Computed values

scheelite-type HfSiO4 was studied in HSE06+BSE, where its binding energy of the lowest direct exciton equals 0.872 eV, its energy of the lowest bright exciton equals 5.995 eV and its refractive index at 589 nm with excitons equals 2.053. Within r2SCAN+D4, triclinic AuRbSeSO8 (P1, No. 1) (remark: doubtful: it includes the strain energy of another functional's geometry) is found to have an energy of mixing from RbAuS2O8 and RbAuSe2O8 in the P-1 structure of 1.771 meV/atom. Within SCAN, Mg2CdSnTe4 (P2/m) is found to have an energy of formation of -0.6 eV/atom. As measured, CaSiO3 (P-1) has a volume of 13.36 Å³/atom (diffraction). cubic CaSiO3 perovskite (Pm-3m) was studied in AFQMC, where its volume equals 9 Å³/atom. Within GGA-PBEsol, rhombohedral Zn3MgS2Se2 (R3m, No. 160) (-0.5% [0001] uniaxial strain) is found to have a static permittivity of 9. Within HSE, CsClF6 (R-3m) (+1% uniaxial strain along [11-20]) is found to have a volume of 19 Å³/atom. Mg2CdZn2Te5 (I-4m2) was studied in DFT-LDA, where its energy of formation equals -0.6 eV/atom. Zr2NbCo2 (Immm) was studied in MACE-MPA-0 (machine-learned potential), where its volume equals 17 Å³/atom.